{"formula": "zinc-blende AlAs", "sg": "F4̄3m, #216", "xc": "PBE+D3(BJ)", "remark": "without LO-TO splitting", "ω_max(Γ) [cm^-1]": 363, "experiment": "highest zone-centre phonon = 363 cm⁻¹ (zinc blende, Raman)"}
{"formula": "LiMn₂Ge₃O₉", "sg": "P1̄, #2", "xc": "PBE+U", "cell length a [angstrom]": 6.613, "cell length b [angstrom]": 7.834, "cell parameter along the c axis [angstrom]": 7.933}
{"formula": "NaLiFe₂O₄", "sg": "P2/m, #10", "xc": "PBE", "volume per atom [Å³/atom]": 9.6}
{"formula": "zinc-blende MoN", "xc": "r²SCAN", "volume per atom [Å³/atom]": 12.4, "experiment": "MoN (P63mc): volume = 10.01 Å³/atom (diffraction)"}
{"formula": "HfZr3Se8", "sg": "P4/mmm", "xc": "PBEsol", "remark": "doubtful", "DOS near E_F (about ±0.4 eV) [states/eV per atom]": 0.454}
{"formula": "HfSiO₄", "sg": "P2, #3", "case": "under +3% shear between [001] and [010]", "xc": "RPBE", "remark": "doubtful", "electron effective mass m* [m0]": 1.91}
{"formula": "KNaBi2Hf4O12", "sg": "Pmm2", "case": "-1% biaxial strain in the (100) plane", "xc": "PBEsol", "remark": "doubtful", "E_strain [meV per atom]": 2.533}
{"formula": "Bi₂In₂SeTe₅", "case": "atomically thin sheet", "xc": "PBE", "remark": "doubtful", "ionization energy [eV]": 5.12}
{"formula": "Pd₄SiGe₃", "sg": "I4mm, #107", "case": "uniaxial [100] strain of -0.8%", "xc": "PBE", "DOS near E_F (about ±0.2 eV) [states/eV per atom]": 0.262, "E_strain [meV per atom]": 0.591, "uniaxial stress σ (positive in tension) [GPa]": -1.491}
{"formula": "cubic NaTaO3", "sg": "Pm-3m", "case": "at 16 GPa", "xc": "LDA", "electron effective mass m* [m0]": 0.36}
{"formula": "Sr₂PbTi₃O₉", "sg": "P4/mmm, #123", "case": "biaxially strained by -1% in the (001) plane", "xc": "r²SCAN", "E_strain [meV per atom]": 3.102, "mean in-plane normal stress in the tension-positive convention [GPa]": -3.960}
{"formula": "HfSi₃C₄", "sg": "P4̄m2, #115", "xc": "MACE-MPA-0 (machine-learned potential)", "remark": "doubtful: the cell is unstable against strain in DFT", "bulk modulus B [GPa]": 176}